DFT results

| Formula | Symmetry | System | Functional | Remark | Result | lab value |
|---|---|---|---|---|---|---|
| VPt2Se6 | P-3m1 | - | rev-vdW-DF2 | - | V/N 20.8 Å3/atom | - |
| TiGeO4 | Cmmm | - | PBEsol0 | - | computed bandgap energy 3.41 eV | - |
| ReTa2 | I4/mmm | - | HSE06 | - | bulk modulus B0 269 GPa | - |
| In4RhIr | P4/mmm | - | PET-OMAD-S (machine-learned potential) | - | lowest zone-centre optic mode frequency (negative when imaginary) 77.03 cm^-1 | - |
| CdY | Pm-3m | - | r²SCAN | - | elastic tensor component C44 48.22 GPa; Poisson's ratio (Hill) 0.279; longitudinal sound velocity vl (polycrystalline) 4.043 km/s; vt (polycrystal) 2.238 km/s; Debye temperature derived from elastic moduli 250.6 K | - |
| SnRb2Cl4I2 | I4/mmm | - | revTPSS | - | V/N 36.1 Å3/atom | - |
| ZnMoF6 | R-3 | - | RPA@r2SCAN | - | formation energy per atom -2.47 eV per atom | - |
| MoAu2O4 | Fd-3m | - | AM05 | - | computed minimum direct band gap 0.576 eV | - |
| Ga5NiEr | P4/mmm | - | PBEsol | - | V/N 16.5 Å3/atom | - |
| CuSiF6 | P-1 | - | PBE0-1/3 | - | computed bandgap energy 7.42 eV | - |
| Hg2Zn2SeTe3 | P3m1 | - | SevenNet-0+D3(BJ) (machine-learned potential) | - | formation energy per atom -0.28 eV per atom | - |
| Zr2Sn2S7Se | P3m1 | - | r2SCAN+D3(BJ) | - | harmonic average of the effective mass of holes over crystal directions 0.339 m₀; median energy of optical transitions 5.048 eV | - |
| ordered Hg0.6Zn0.4S | Cm | - | PET-OMat-S (machine-learned potential) | - | bulk modulus B0 56 GPa | - |
| NbTa5 | P-3m1 | +1.5% [0001] uniaxial strain | PBEsol | - | near-Fermi-level density of states (DOS, window half-width ≈ 0.2 eV) 1.299 states/eV per atom; strain energy per atom 2.229 meV/atom; uniaxial stress (tension positive) 2.789 GPa | - |
| C6H8N2O2 | P21/c | (001)-plane biaxial strain: -1.2% | optB88-vdW | - | electron band mass 2.76 m₀ | - |
| C8H10ClNO | P-1 | - | evGW@r2SCAN | - | computed bandgap energy 6.23 eV | - |
| Ni2SSe | Cmmm | - | SCAN | doubtful: it includes the strain energy of another functional's geometry | energy relative to the ordered P-4m2 structure 28.96 meV/atom | - |
| PuRb2O2Cl4 | C2/m | - | PBEsol | - | lattice constant a 11.41 angstrom; lattice parameter b 7.437 angstrom; lattice parameter c 5.592 angstrom; volumetric mass density 4.153 g/cm3; mean nearest-neighbor separation 2.502 angstrom; angle β between the conventional lattice vectors a and c 97.02 deg | a = 11.383, b = 7.534, c = 5.503 Å (100 K, X-ray diffraction, on the paper's own axes) |
| Te2O3F2 | P-1 | +3.6% uniaxial strain along [100], other dimensions held | r2SCAN+D3(BJ) | - | median energy of optical transitions 7.404 eV; strain energy per atom 1.626 meV/atom; uniaxial stress (tension positive) 1.482 GPa | - |
| NaHSe | P4/nmm | - | BEEF-vdW | doubtful: it relaxed to a cell whose proportions differ from the given one's by over 8% | formation energy per atom -0.57 eV per atom | NaHSe (phase not stated): formation enthalpy -27.8 kcal/mol (298 K) |
| InZnPd4Sc2 | C2 | - | PBEsol | - | near-Fermi-level density of states (DOS, window half-width ≈ 0.4 eV) 0.551 states/eV per atom; energy relative to the ordered R-3m structure -1.838 meV/atom | - |
| K2TeCl4I2 | I4/m | - | PET-OMat-S (machine-learned potential) | - | bulk modulus B0 6 GPa | - |
| anatase TiO2 | I41/amd | (001)-plane biaxial strain: -1% | GFN1-xTB (tight binding) | - | V/N 10.1 Å3/atom | unstrained TiO2 (I41/amd): volume 11.36 Å³/atom (diffraction) |
| SnY4PTe2 | Imma | ordered, space group C2/m, 62% unlike pairs | MACE-MPA-0 (machine-learned potential) | - | V/N 28.2 Å3/atom | - |